At the RPBE level, C3Si (space group P-4m2, #115) (+2% isotropic strain within the (001) plane) shows a mean atomic volume of 8.5 Å^3/atom. At the DFT-PBEsol level, Sc2AlInN4 (space group Pmm2) shows a mean atomic volume of 10.9 Å^3/atom. According to PBE+D3(BJ), W3MoS2Se6 (space group P3m1, #156) (-1% [1-100] uniaxial strain) has a mean atomic volume of 19.1 Å^3/atom. At the PET-OMAD-S+D3(BJ) (machine-learned potential) level, Ga4TeSe2S (space group R3m, #160) (+1.5% isotropic strain within the (0001) plane) shows a mean atomic volume of 23.8 Å^3/atom. At the Stillinger-Weber (force field) level, ordered ZnS0.75Se0.25 (space group P3m1, #156) (+2% isotropic strain within the (0001) plane) shows a mean atomic volume of 21.0 Å^3/atom. According to PET-OMAD-S (machine-learned potential), Cd3S2Se (space group P-3m1, #164) has a mean atomic volume of 20.6 Å^3/atom. At the DFT-PBEsol level, MgBeO2 (space group P3m1, #156) shows a mean atomic volume of 9.4 Å^3/atom. At the MACE-MPA-0 (machine-learned potential) level, Ti2NbMo3 (space group Cmmm, #65) (-2.4% isotropic strain within the (001) plane) shows a mean atomic volume of 15.9 Å^3/atom. According to DFT-PBE, Sn5C3Ge2 (space group R3m, #160) has a mean atomic volume of 21.4 Å^3/atom. At the rigid-ion Morse (force field) level, Nd2MnO4 (space group Fmmm, #69) (remark: doubtful: it relaxed to a cell whose proportions differ from the given one's by over 8%) shows a mean atomic volume of 14.4 Å^3/atom. According to DFT-PBE, Ca2MgPbGe2 (space group P-4m2) (P-4m2 order with 33% unlike pairs) has a mean atomic volume of 28.9 Å^3/atom. At the DFT-PBEsol level, InC (space group Fm-3m, #225) shows a mean atomic volume of 13.4 Å^3/atom. According to DFT-PBE, CsAu3O2 (space group P-3m1, #164) (-0.75% isotropic strain within the (10-10) plane) has a mean atomic volume of 28.7 Å^3/atom. According to GFN1-xTB (tight binding), GeC4 (space group R3m) has a mean atomic volume of 8.0 Å^3/atom. According to vdW-DF-C09, CdSiMoO6 (space group P312, #149) has a mean atomic volume of 11.2 Å^3/atom. At the rev-vdW-DF2 level, ScGe2SbTe5 (space group P3m1, #156) shows a mean atomic volume of 29.2 Å^3/atom. At the DFT-PBEsol level, TaCd3 (space group Pm-3m, #221) shows a mean atomic volume of 18.8 Å^3/atom. According to DFT (LDA), aurous iodide (AuI) (space group P42/ncm, #138) (+1.5% isotropic strain within the (001) plane) has a mean atomic volume of 30.0 Å^3/atom. In the lab, unstrained AuI (P42/ncm) shows a volume of 32.48 Å³/atom (diffraction). At the PET-OMat-S (machine-learned potential) level, TiAu4 (space group I4/m, #87) shows a mean atomic volume of 17.3 Å^3/atom. According to MACE-MPA-0 (machine-learned potential), TaNbMn2Ru4 (space group R-3m) has a mean atomic volume of 15.0 Å^3/atom. According to DFT-PBE, CuAsO2 (space group P21/m) (at 4 GPa) has a mean atomic volume of 12.4 Å^3/atom. According to DFT-r2SCAN, LaTiNO2 (space group Pmma) has a mean atomic volume of 12.3 Å^3/atom. At the optB88-vdW level, fcc nickel shows a mean atomic volume of 10.8 Å^3/atom. Measurements on Ni (Fm-3m) find a volume of 10.94 Å³/atom (293 K, diffraction). At the DFT-PBE level, wurtzite GaN (space group P63mc) (+1.5% biaxial strain in the (0001) plane) shows a mean atomic volume of 12.0 Å^3/atom. As measured, unstrained GaN (P63mc) has a volume of 11.52 Å³/atom (diffraction). At the DFT-PBE level, Tl2Ba2CuO6 (space group Cmce) (-2.4% biaxial strain in the (001) plane) shows a mean atomic volume of 16.2 Å^3/atom. Experiment gives unstrained Tl2Ba2CuO6 (Cmce) a volume of 15.87 Å³/atom (diffraction). At the MACE-MPA-0+D3(BJ) (machine-learned potential) level, NaAlAsI (space group Fmmm, #69) (-1% isotropic strain within the (010) plane) shows a mean atomic volume of 25.5 Å^3/atom. According to MACE-MPA-0 (machine-learned potential), PtCo2Ni (space group P3m1) (-2.4% uniaxial strain along [1-100]) has a mean atomic volume of 12.4 Å^3/atom. At the DFT-PBEsol level, monoclinic tungstic oxide (space group P21/c, #14) shows a mean atomic volume of 13.7 Å^3/atom. In experiments on WO3 (P21/c), the volume is 13.24 Å³/atom (diffraction). According to DFT-PBEsol, Sr3AsBi (space group Pm-3m, #221) (under 4.5 GPa pressure) has a mean atomic volume of 34.7 Å^3/atom. According to DFT-PBEsol, Co3NiCu3Zn (space group P-6m2, #187) (under 2 GPa pressure) has a mean atomic volume of 11.0 Å^3/atom. According to PW91, Ga4AlP2Sb3 (space group R3m) has a mean atomic volume of 26.6 Å^3/atom. According to DFT-r2SCAN, WTiO4 (space group Cmmm, #65) (under 8 GPa pressure) has a mean atomic volume of 10.5 Å^3/atom.